First-principles data

1. SrLaCu10 (space group No. 191): PBE formation energy per atom -0.11 eV/atom
2. La2S2Te (space group No. 139), under 4 GPa: PBEsol unit cell dimension a 4.421 Å, c-axis lattice parameter 13.63 Å, mass per unit volume 5.854 g cm⁻³, mean distance to the closest neighbouring atom 2.894 Å, minimum distance from S to its nearest neighbors 2.712 Å, longest center-to-vertex distance in the S coordination polyhedron 2.712 Å
3. MgCu6Zn (space group No. 123), (110) in-plane biaxial strain of -0.8%: r2SCAN+D4 D(E) averaged from about 0.2 eV below to about 0.2 eV above E_F 0.280 states/eV per atom
4. MgZnSSe (space group No. 156), (0001) in-plane biaxial strain of +2.4%: PBE mean atomic volume 24.7 Å³/atom
5. MnFePdNi (space group No. 47): PET-OMat-S (machine-learned potential) formation energy per atom -0.03 eV/atom
6. MgCo3O4 (space group P2/m): PET-OMat-S (machine-learned potential) (remark: doubtful) shear modulus (VRH average) 81.10 GPa, E_Hill 206.7 GPa, ν_VRH 0.275, v_L (polycrystal) 6.822 km s⁻¹, polycrystalline shear wave velocity 3.804 km s⁻¹, Debye characteristic temperature from elastic data 588.9 K
7. Bi5SbSe4Te5 (space group No. 8): revPBE theoretical minimum direct band gap 0.207 eV
8. WHfMo2S8 (space group P-6m2): LDA (VWN) D(E) averaged from about 0.4 eV below to about 0.4 eV above E_F 0.110 states/eV per atom
9. Sn6Ge3Si (space group No. 160), (0001) in-plane biaxial strain of +0.8%: PBE+SOC D(E) averaged from about 0.2 eV below to about 0.2 eV above E_F 0.120 states/eV per atom
10. Mg2HgIn2Ga (space group No. 6): r2SCAN theoretical bandgap energy 0.00 eV
11. Sr2HfZrO6 (space group No. 225), under 5 GPa: r2SCANh theoretical minimum direct band gap 5.016 eV
12. Rb2EuTa2O7 (space group Cmcm): PBE+U unit cell dimension a 22.91 Å, lattice constant b 5.708 Å, c-axis lattice parameter 5.706 Å
13. Ni6Ge2P (space group No. 189), under 2 GPa: r2SCAN theoretical bandgap energy 0.00 eV
14. Os2MgZn4Ga (space group No. 166): PET-OMAD-S (machine-learned potential) (remark: without LO-TO splitting) highest Γ-point phonon frequency 303 cm-1
15. TbFe8NiSi2 (space group No. 141): PBE mean atomic volume 12.8 Å³/atom
16. Sc2BSi2 (space group No. 139): PBE D(E) averaged from about 0.2 eV below to about 0.2 eV above E_F 0.563 states/eV per atom, orientationally averaged unscreened plasma frequency 3.729 eV, unscreened plasma energy in the basal plane 2.916 eV, ħω_p,c 4.972 eV, directionally averaged resistivity–mean free path product 16.71 10⁻¹⁶ Ω m², product of resistivity and electron mean free path in the ab plane 22.63 10⁻¹⁶ Ω m²
17. YIn2N3 (space group Immm): PBE mean atomic volume 13.6 Å³/atom
18. rutile MgF2 (space group P42/mnm), -1% biaxial strain in the (001) plane: LDA theoretical minimum direct band gap 6.807 eV; vs measured: unstrained MgF2 (P42/mnm): band gap 12.4 eV (reflectance)
19. HfZr3O8 (space group No. 115): PBEsol mean atomic volume 11.0 Å³/atom
20. iodine pentoxide (space group No. 14), (010) in-plane biaxial strain of -3%: PBEsol mean atomic volume 14.5 Å³/atom
21. Ti4CN3 (space group No. 65), (100) in-plane biaxial strain of +1%: PW91 D(E) averaged from about 0.2 eV below to about 0.2 eV above E_F 0.386 states/eV per atom
22. Ti4Ru5Ni (space group No. 123), (110) in-plane biaxial strain of -1.5%: PET-OMat-S (machine-learned potential) mean atomic volume 14.0 Å³/atom
23. ZrTiS2Se2 (space group No. 156): PBE+D3(BJ) (remark: doubtful) shear modulus (VRH average) 29.44 GPa, E_Hill 71.46 GPa, elastic stiffness c11 127.3 GPa, elastic stiffness c12 27.46 GPa, elastic stiffness c13 14.46 GPa, elastic stiffness c33 49.19 GPa
24. Ag5In3Sb4 (space group No. 25), (001) in-plane biaxial strain of -1.6%: PBEsol D(E) averaged from about 0.4 eV below to about 0.4 eV above E_F 0.383 states/eV per atom, total energy per atom referenced to zero strain 3.023 meV/atom, avg. in-plane stress (+ = tension) -1.207 GPa